DFT results

PBE+D3(BJ) run on NbMoSe4 (space group Cm) finished: lattice constant a = 12.49 Å, lattice constant b = 3.358 Å, lattice constant c = 5.822 Å
PBE run on InAlO₃ (indium aluminum oxide) (space group C2/m, no. 12) finished: lattice constant a = 13.03 Å, lattice constant b = 3.198 Å, lattice constant c = 5.979 Å, density = 5.160 g/cm³, mean distance to the nearest neighbour = 1.860 Å, β of the conventional cell = 101.2 °
PBEsol run on GaS (gallium(II) sulfide), 2D sheet finished: lattice constant a = 3.588 Å, height between the outermost atoms = 4.651 Å
r2SCAN run on ε-cobalt monosilicide, tin-on-silicon substitution (SnSi), 1 out of 16 finished: lattice constant a = 4.426 Å, mean distance from the doped site to its 13 nearest neighbours = 2.621 Å, change in volume per atom = 2.935 %
PBEsol run on HfPdSi (hafnium palladium silicide) (space group Pnma, no. 62) finished: lattice constant a = 6.531 Å, lattice constant b = 3.860 Å, lattice constant c = 7.530 Å, density = 10.95 g/cm³, mean distance to the nearest neighbour = 2.552 Å, shortest distance between two atoms = 2.469 Å; vs measured: a = 6.57, b = 3.874, c = 7.565 Å (diffraction, on the paper's own axes)
PBE run on rhombohedral antimony (space group R3̄m, no. 166), substitutional lead (PbSb), 1 out of 32 finished: lattice constant a = 4.366 Å, lattice constant c = 11.61 Å, mean distance from the doped site to its 3 nearest neighbours = 3.048 Å, change in volume per atom = -0.025 %
PBE run on InGaSe2 (space group P4/mmm) finished: lattice constant a = 4.070 Å, lattice constant c = 5.725 Å, density = 5.998 g/cm³, mean distance to the nearest neighbour = 2.862 Å, shortest distance between two atoms = 2.862 Å
r2SCAN run on A-type yttrium oxide finished: lattice constant a = 3.656 Å, lattice constant c = 5.847 Å, density = 5.542 g/cm³, mean distance to the nearest neighbour = 2.270 Å, shortest distance between two atoms = 2.197 Å; vs measured: Y2O3 (bcc, Ia-3): density 5.03 g/cm³
PBE run on MgZnO₂ (magnesium zinc oxide) (space group P4̄m2, no. 115), gallium-on-zinc substitution (GaZn), 1 out of 8 finished: lattice constant a = 3.290 Å, lattice constant c = 4.570 Å, mean distance from the doped site to its 4 nearest neighbours = 1.914 Å, change in volume per atom = 0.834 %
r2SCAN run on Ta-Ag-Al compound Ta₂AgAl₅ (space group P4/mmm, no. 123) finished: lattice constant a = 3.891 Å, lattice constant c = 8.584 Å
PBEsol run on cubic aluminum nitride (space group F4̄3m, no. 216) finished: lattice constant a = 4.378 Å, density = 3.245 g/cm³, mean distance to the nearest neighbour = 1.896 Å, mean distance from N to its 4 nearest neighbours = 1.896 Å; vs measured: a = 4.38 Å (zincblende, metastable polytype); AlN (P63mc): density 3.28 g/cm³ (substrate ceramic)
PBE run on Sn₂Sb₂Se₅ (space group Cm, no. 8) finished: lattice constant a = 13.29 Å, lattice constant b = 5.900 Å, lattice constant c = 9.426 Å, density = 5.519 g/cm³, mean distance to the nearest neighbour = 2.760 Å, β of the conventional cell = 134.5 °
PBEsol run on HfNbAlC (hafnium niobium aluminum carbide) (space group P3̄m1, no. 164), zirconium-on-hafnium substitution (ZrHf), 1 out of 8 finished: lattice constant a = 3.174 Å, lattice constant c = 14.07 Å, mean distance from the doped site to its 3 nearest neighbours = 2.248 Å, change in volume per atom = 0.228 %
PBEsol run on ZrTiC (space group R3m) finished: lattice constant a = 3.185 Å, lattice constant c = 15.09 Å, density = 5.678 g/cm³, mean distance to the nearest neighbour = 2.167 Å, shortest distance between two atoms = 2.106 Å
rVV10 run on GeBiSbTe₄ (space group C2/m, no. 12) finished: lattice constant a = 7.614 Å, lattice constant b = 4.396 Å, lattice constant c = 27.91 Å
r2SCAN run on MgZn2O3 (space group P3m1), Y substituting for Mg (site 1 of 2), 1 in 6 finished: lattice constant a = 3.314 Å, lattice constant c = 15.45 Å, mean distance from the doped site to its 4 nearest neighbours = 2.164 Å, change in volume per atom = 3.275 %